Computed values

Ba2V2Te2O11 (P21/m) | rev-vdW-DF2 | energy of formation -2.31 eV/atom
Y3Fe5O12 (Ia-3d) | r2SCAN+U | elastic constant C33 269 GPa | elastic constant C44 75.6 GPa | elastic constant C66 75.6 GPa; vs experiment: C44 76.6 GPa (garnet, 298 K)
cobalt antimonate (CoSb2O6) (P4_2/mnm) | optB86b-vdW | energy of formation -1.36 eV/atom
orthorhombic dicalcium germanide | optB88-vdW | volume 27.3 Å³/atom; vs experiment: Ca2Ge (P63mc): volume 31.39 Å³/atom (diffraction)
Bi7O5F11 (C2), at the r²SCAN equilibrium geometry | B3LYP (remark: it relaxed far from the starting structure) | theoretical band gap 5.69 eV; vs experiment: band gap 4.05 eV (UV-vis diffuse reflectance)
mullite-type Mn2BiO5 | AM05 | bulk modulus 149 GPa; vs experiment: bulk modulus 138 GPa (synchrotron powder XRD in diamond anvil cell)
rock-salt lead(II) sulfide | DFT (LDA) | volume 24.9 Å³/atom; vs experiment: volume 26.06 Å³/atom (250 K, diffraction)
D024 Pd3Zr (P6_3/mmc) | vdW-DF3-opt2 | energy of formation -0.86 eV/atom; vs experiment: formation enthalpy -338 kJ/mol
2H-WSe2 (P63/mmc) | HSEsol (remark: the highest of several in any direction) | LO phonon at Γ 324 cm⁻¹
rock-salt barium selenide (Fm-3m) | B3LYP (remark: of the electrons alone, at long wavelengths) | refractive index 2.12 | birefringence 0.000; vs experiment: refractive index 2.268 (cubic, at 589 nm, 298 K)
orthorhombic perovskite SZO (Pnma) | rVV10 | theoretical band gap 3.72 eV
cubic V2MnO4 | DFT (LDA) | energy of formation -2.24 eV/atom
L12 Cu3Pd | vdW-DF3-opt2 | energy of formation -0.10 eV/atom
iridium trisilicide (IrSi3) (P6_3mc) | BEEF-vdW | energy of formation 0.13 eV/atom
polydymite (trinickel tetrasulfide) | r2SCAN-L | lattice constant a 9.450 Å; vs experiment: a = 9.48 Å
B20 rhenium monosilicide | HSE06+D3 | volume 13.0 Å³/atom; vs experiment: volume 13.61 Å³/atom (diffraction)
Ba2RbP5O15 (Pc) | BLYP | energy of formation -2.48 eV/atom
monoclinic tungsten dioxide (P2_1/c) | r2SCAN+U | energy of formation -1.98 eV/atom; vs experiment: formation enthalpy -589.5 kJ/mol (298.15 K)
IrGe (Pnma) | DFT-PBEsol | energy of formation -0.32 eV/atom; vs experiment: formation enthalpy -66.21 kJ/mol (direct synthesis calorimetry)
antiferroelectric orthorhombic lead hafnate | B3LYP | theoretical band gap 4.41 eV; vs experiment: band gap 3.4 eV (perovskite, optical measurement)
cerium sesquioxide (Ce2O3) (P-3m1) | B3LYP | volume 16.4 Å³/atom; vs experiment: Ce2O3 (P321): volume 15.80 Å³/atom (diffraction)
rock-salt sodium hydride | r2SCAN0 | theoretical band gap 5.97 eV
manganese aluminum oxide spinel (Fd-3m) | r2SCAN+U | energy of formation -3.02 eV/atom; vs experiment: formation enthalpy -501.4 kcal/mol (spinel, 298 K)
orthorhombic LaGaO3 (Pnma) | BEEF-vdW | lattice constant a 5.603 Å | lattice constant b 7.917 Å | lattice constant c 5.583 Å; vs experiment: a = 3.875 Å (perovskite, on the paper's own axes)
skutterudite cobalt triarsenide | revTPSS | lattice constant a 8.164 Å; vs experiment: a = 8.204 Å (skutterudite, 298 K)
LaOs2 (P63/mmc) | HSE06+D3 | lattice constant a 5.237 Å | lattice constant c 9.211 Å; vs experiment: a = 5.419, c = 9.083 Å (MgZn2 type (C14))
NaSi3BO8 (P-1) | DFT-r2SCAN | bulk modulus 77 GPa; vs experiment: bulk modulus 68.7 GPa (triclinic feldspar, B ordered in T1o, high-pressure powder X-ray diffraction)
ytterbium (Yb) (Fm-3m) | MS2 | volume 32.3 Å³/atom; vs experiment: Yb (P63/mmc): volume 41.63 Å³/atom (diffraction)
L12 Pd3Y | revPBE | net moment 0.00 μB/atom
Mn3Ta2O8 (I41/a) | vdW-DF2 | lattice constant a 11.610 Å | lattice constant c 9.977 Å; vs experiment: a = 11.213, c = 9.772 Å (tetragonal anion-deficient fluorite-related, single crystal, 100 K, single-crystal XRD)
CdI2-type vanadium dichloride (P-3m1) | PBE+U | energy of formation -1.60 eV/atom; vs experiment: formation enthalpy -452 kJ/mol (298 K)
B2 ruthenium aluminide (Pm-3m) | revPBE+D3 | net moment 0.00 μB/atom